Calculated properties

1. GaAl6As7 (Cm): PBE a-axis length 7.024 Å, length of lattice vector b 4.055 Å, c-axis lattice parameter 23.29 Å
2. Ti2ZrCN2 (I4/mmm): r2SCAN a-axis length 3.149 Å, c-axis lattice parameter 13.06 Å, density 5.821 g/cm^3, mean NN distance 2.118 Å, minimum interatomic distance 2.069 Å
3. Na4Li2MnCl8 (I4/mmm), bromine substitutional on chlorine (next to 2 Li and 4 Na), 1 of 16 replaced: PBE a-axis length 7.882 Å, c-axis lattice parameter 11.08 Å, mean dopant–neighbour distance over the 6 closest atoms 2.849 Å, relative change in mean atomic volume 1.524 %
4. InAl2Sb3 (P3m1): PBE a-axis length 4.500 Å, c-axis lattice parameter 11.02 Å, density 4.591 g/cm^3, mean NN distance 2.720 Å, minimum interatomic distance 2.686 Å
5. TiNb2Mo4 (Cm), hafnium substitutional on niobium (14-fold site), 1 of 8 replaced: PBEsol a-axis length 4.523 Å, length of lattice vector b 3.169 Å, c-axis lattice parameter 15.87 Å, mean dopant–neighbour distance over the 14 closest atoms 2.992 Å, relative change in mean atomic volume 0.688 %
6. IrCu5Al4 (C2/m): PBEsol a-axis length 11.95 Å, length of lattice vector b 3.985 Å, c-axis lattice parameter 6.890 Å, density 7.539 g/cm^3, mean NN distance 2.424 Å, β (conventional cell) 123.9 degrees
7. LiGaS2 (R3m): PBE a-axis length 3.839 Å, c-axis lattice parameter 19.52 Å
8. ordered W0.5Mo0.5Se0.25Te1.75 (Pm), antimony substitutional on tellurium (site 5 of 7), 1 of 14 replaced: r²SCAN+D3(BJ) a-axis length 6.243 Å, length of lattice vector b 3.464 Å, c-axis lattice parameter 13.77 Å, mean dopant–neighbour distance over the 3 closest atoms 2.736 Å, relative change in mean atomic volume -2.057 %
9. ordered SnSi1.5Ge0.5C2 (Cm): PBEsol a-axis length 5.886 Å, length of lattice vector b 3.398 Å, c-axis lattice parameter 14.49 Å
10. GaVC2 (R3m): PBEsol a-axis length 3.263 Å, c-axis lattice parameter 15.40 Å
11. AgAl3 (C2/m): PBEsol a-axis length 18.52 Å, length of lattice vector b 2.921 Å, c-axis lattice parameter 4.840 Å, density 4.822 g/cm^3, mean NN distance 2.750 Å, β (conventional cell) 96.66 degrees
12. Nb2Cr2CN (P4mm), Mn substituting for Cr (next to 1 N), 1 in 8: LDA (remark: doubtful) a-axis length 3.019 Å, c-axis lattice parameter 7.160 Å, mean dopant–nearest-neighbour distance 1.925 Å, relative change in mean atomic volume -0.286 %
13. WMo7N8 (Pmm2), P substituting for N (site 3 of 4), 12.5% P: r2SCAN a-axis length 2.883 Å, length of lattice vector b 11.62 Å, c-axis lattice parameter 5.057 Å, mean dopant–neighbour distance over the 6 closest atoms 2.344 Å, relative change in mean atomic volume 5.790 %
14. Cd3SSeTe (P3m1), zinc substitutional on cadmium (site 6 of 6), 1 of 18 replaced: PBEsol a-axis length 4.312 Å, c-axis lattice parameter 21.31 Å, mean dopant–neighbour distance over the 4 closest atoms 2.480 Å, relative change in mean atomic volume -1.227 %
15. Fe6PtGe (P4/mmm): PBE a-axis length 3.766 Å, c-axis lattice parameter 7.035 Å, density 10.03 g/cm^3, mean NN distance 2.556 Å, avg. distance from Ge to its 12 NNs 2.578 Å
16. WCoSi4 (P4/mmm), nickel substitutional on cobalt, 1 of 4 replaced: PBEsol a-axis length 3.533 Å, c-axis lattice parameter 6.701 Å, mean dopant–neighbour distance over the 8 closest atoms 2.310 Å, relative change in mean atomic volume 0.351 %
17. HfZrCN (R3m): PBE a-axis length 3.271 Å, c-axis lattice parameter 16.06 Å
18. MgZn2O3 (R3): PBEsol a-axis length 5.627 Å, c-axis lattice parameter 15.51 Å
19. H5As3O10 (P-1): r²SCAN+D3(BJ) a-axis length 4.681 Å, length of lattice vector b 5.650 Å, c-axis lattice parameter 7.122 Å; vs measured: a = 7.27, b = 5.7, c = 4.67 Å (on the paper's own axes)
20. AuIn2 (Fm-3m): PBE a-axis length 6.684 Å; vs measured: a = 6.51 Å (CaF2 type)
21. FeSe (P4/nmm), under -1.5% of biaxial strain in the (001) plane: rev-vdW-DF2 (remark: doubtful) a-axis length 3.588 Å, c-axis lattice parameter 5.549 Å; vs measured: unstrained FeSe (P4/nmm): a = 3.771, c = 5.521 Å (powder X-ray diffraction)
22. ordered AlSb0.75P0.25 (P-43m): PBE a-axis length 6.044 Å
23. Ti4AlSi3 (I4/mmm), tantalum substitutional on titanium, Ta doping level: 25%: PBEsol a-axis length 5.526 Å, c-axis lattice parameter 7.752 Å, mean dopant–neighbour distance over the 12 closest atoms 2.755 Å, relative change in mean atomic volume 2.164 %
24. MgZnO2 (Amm2), N substituting for O (next to 2 Mg and 3 Zn), under -0.5% of biaxial strain in the (10-10) plane, 1 in 16: PBEsol a-axis length 4.260 Å, length of lattice vector b 3.458 Å, c-axis lattice parameter 6.058 Å, mean dopant–neighbour distance over the 5 closest atoms 2.017 Å, relative change in mean atomic volume 0.034 %
25. Ti6Ni7Ga16 (Fm-3m): PBEsol a-axis length 11.74 Å
26. CaMgAsI (Pmm2), sulfur substitutional on arsenic, 1 of 8 replaced: PBEsol a-axis length 4.491 Å, length of lattice vector b 4.694 Å, c-axis lattice parameter 6.723 Å, mean dopant–neighbour distance over the 4 closest atoms 2.593 Å, relative change in mean atomic volume -0.973 %
27. La2O3 (C2/m), Ba substituting for La, under -4.5% of biaxial strain in the (11-20) plane, 25% Ba: PBEsol a-axis length 6.459 Å, length of lattice vector b 4.288 Å, c-axis lattice parameter 5.764 Å, mean dopant–neighbour distance over the 7 closest atoms 2.642 Å, relative change in mean atomic volume 4.592 %
28. Mo3TlTe3 (P6_3/m): PBE a-axis length 9.745 Å, c-axis lattice parameter 4.609 Å; vs measured: a = 9.441 Å
29. NbSiC2 (P3m1), nitrogen substitutional on carbon (site 2 of 6), 1 of 18 replaced: PBEsol a-axis length 3.191 Å, c-axis lattice parameter 16.44 Å, mean dopant–neighbour distance over the 4 closest atoms 2.011 Å, relative change in mean atomic volume -0.529 %
30. TaWMoSi6 (Fmm2): r2SCAN a-axis length 4.571 Å, length of lattice vector b 7.912 Å, c-axis lattice parameter 13.70 Å, density 8.433 g/cm^3, mean NN distance 2.618 Å, minimum interatomic distance 2.609 Å
31. Sn3CuO4 (P4mm), Ga substituting for Cu, 1 in 4: rVV10 a-axis length 3.894 Å, c-axis lattice parameter 9.364 Å, mean dopant–neighbour distance over the 4 closest atoms 1.953 Å, relative change in mean atomic volume 3.069 %
32. ordered Mg0.5Hg0.5Se0.5Te0.5 (P3m1): PBEsol a-axis length 4.448 Å, c-axis lattice parameter 7.214 Å